Simulation summary

When chalcopyrite magnesium germanium arsenide (external pressure of 4.5 GPa) is calculated with PBEsol, the computed VBM–CBM gap is 0.9 eV.
We ran PBEsol on monoclinic Ag₂ZnSiSe₂S₂ (Pc) (remark: doubtful) and found that its orientationally averaged electronic relative permittivity εr,∞ is 7.547 and its mean long-wavelength refractive index is 2.747.
We ran PET-OMat-S (machine-learned potential) on tetragonal AgIn₂AsSe₂ (I4̄m2) and found that its incompressibility is 45 GPa.
When orthorhombic HfTa₂NbC₄ (hafnium tantalum niobium carbide) (Pmmm) is calculated with PBEsol, the incompressibility is 314 GPa.
When rhombohedral Ge₂Sn₂S₃Se (R3m) ([11̄00], [0001] shear strain component = +1.12%) is calculated with PBEsol (remark: without LO-TO splitting), the highest phonon wavenumber at q = 0 (without LO–TO splitting) is 245 cm⁻¹.
When L12 TaRh₃ is calculated with r2SCAN+rVV10, the density of states within about 0.2 eV of the Fermi energy is 0.480 states/eV per atom and the average Fermi velocity is 5.611 10⁵ m/s.
We ran PBEsol on triclinic ScBi₂SbS₆ (P1) (-2.4% uniaxial strain parallel to [001]) and found that its volume per atom is 25 Å3/atom.
We ran HSE06 on Ba2Cu2STeSe (Cm) and found that its computed VBM–CBM gap is 1.8 eV.
We ran PBEsol on monoclinic CdHgS₂ (cadmium mercury sulfide) (C2) (biaxially strained by +2.4% in the (010) plane, cell otherwise fixed) and found that its energy difference ΔE with respect to the unstrained lattice is 7.646 meV per atom and its average in-plane stress (tensile positive) is 2.190 GPa.
We ran PBEsol on trigonal EuMn₂P₂ (europium manganese phosphide) (P3̄m1) (remark: without LO-TO splitting) and found that its highest phonon wavenumber at q = 0 (without LO–TO splitting) is 400 cm⁻¹.
When BaRh2GeAs (I4mm) is calculated with r2SCAN, the formation energy is -0.9 eV/atom.
When tetragonal TiNbN (titanium niobium nitride) (P4/nmm) is calculated with HISS, the density of states within about 0.2 eV of the Fermi energy is 0.281 states/eV per atom.
We ran r2SCAN+rVV10 on rhombohedral ZnGeAs₂ (zinc germanium arsenide) (R3m) and found that its volume per atom is 22 Å3/atom. Measurements on ZnGeAs2 (I-42d) find a volume of 22.40 Å³/atom (diffraction).
We ran SevenNet-0 (machine-learned potential) on orthorhombic TaNbSb₂O₁₀ (Amm2) (remark: without LO-TO splitting) and found that its highest phonon wavenumber at q = 0 (without LO–TO splitting) is 952 cm⁻¹.
We ran rVV10 on trigonal Hf₃ZrSe₈ (hafnium zirconium selenide) (P3̄m1) (external pressure of 4 GPa) and found that its frequency of the lowest Γ-point optical mode (negative values denote imaginary frequencies) is 22.82 cm⁻¹.
We ran SG4 on trigonal TiPtS₂Se₂ (P3̄m1) (external pressure of 6 GPa) and found that its computed VBM–CBM gap is 0.0 eV.
We ran HISS on tetragonal Ti₂Sn intermetallic (I4/mmm) (using the Hf₂Sn cell parameters) and found that its frequency of the lowest Γ-point optical mode (negative values denote imaginary frequencies) is -45.46 cm⁻¹.
We ran v2-sregTM on trigonal Mn₂NiPt₉ intermetallic (P3̄m1) (biaxially strained by +2.4% in the (0001) plane, cell otherwise fixed) and found that its total magnetic moment per atom is 0.8 μB per atom.
When rhombohedral BeMg₃Se₄ (beryllium magnesium selenide) (R3m) is calculated with r2SCAN, the me* is 0.22 m_e.
When orthorhombic Hg₂CdSeTe₂ (Imm2) (external pressure of 3 GPa) is calculated with r2SCANh+SOC, the computed smallest valence-to-conduction band gap at the same k-point is 0.259 eV.
When orthorhombic Ba₆NaCd₂In₃ intermetallic (Immm) ((010) biaxial strain, ε = +2%) is calculated with r2SCAN+SOC, the density of states within about 0.4 eV of the Fermi energy is 0.798 states/eV per atom, the energy difference ΔE with respect to the unstrained lattice is 3.162 meV per atom and the average in-plane stress (tensile positive) is 0.631 GPa.
We ran r2SCAN+D3(BJ) on 1T-vanadium diselenide (P3̄m1) ([11̄00], [112̄0] shear strain component = +1.5%) and found that its frequency of the lowest Γ-point optical mode (negative values denote imaginary frequencies) is 138.2 cm⁻¹.
We ran PBEsol on tetragonal SiO₂ (silica) (I4̄2d) and found that its orientationally averaged electronic relative permittivity εr,∞ is 2.238, its mean long-wavelength refractive index is 1.496 and its birefringence Δn (ne − no) is 0.004. Measurements on SiO2 (amorphous) find an electronic permittivity of 2.098 (extrapolated from visible refractive index, refractive index dispersion). Measurements on SiO2 (quartz, P3121) find a refractive index of 1.54 (natural) and a size of the birefringence of 0.0091 (single crystal, at 589 nm, positive uniaxial).
When fluorite-type yttrium dihydride is calculated with rMS-RPBEl, the computed VBM–CBM gap is 0.0 eV.
We ran r2SCAN on Ga4PAsSb2 (I-4) and found that its formation energy is -0.3 eV/atom.
We ran LDA on rhombohedral GeSbTe₃ (R3m) ([11̄00] axis strained by -2.4%, remaining dimensions unchanged) (remark: without LO-TO splitting) and found that its highest phonon wavenumber at q = 0 (without LO–TO splitting) is 191 cm⁻¹.
We ran PBEsol on monoclinic CdHg₄SSeTe₃ (Cm) and found that its frequency of the lowest Γ-point optical mode (negative values denote imaginary frequencies) is 18.48 cm⁻¹.
When tetragonal Rb₂CrF₄ (rubidium chromium fluoride) (I4/mmm) is calculated with HSE06, the formation energy is -2.8 eV/atom.
We ran optB88-vdW on rock-salt NbC (Fm-3m) and found that its density of states within about 0.2 eV of the Fermi energy is 0.379 states/eV per atom and its average Fermi velocity is 7.855 10⁵ m/s.
When Al5PAs3Sb (R3m) is calculated with PBEsol (remark: without LO-TO splitting), the highest phonon wavenumber at q = 0 (without LO–TO splitting) is 427 cm⁻¹.
We ran PET-OMAD-S (machine-learned potential) on monoclinic Nb₄AsP₃ (C2) and found that its incompressibility is 173 GPa.
When cubic Ta₃InB (tantalum indium boride) (Pm3̄m) is calculated with PBEsol, the formation energy is 0.0 eV/atom.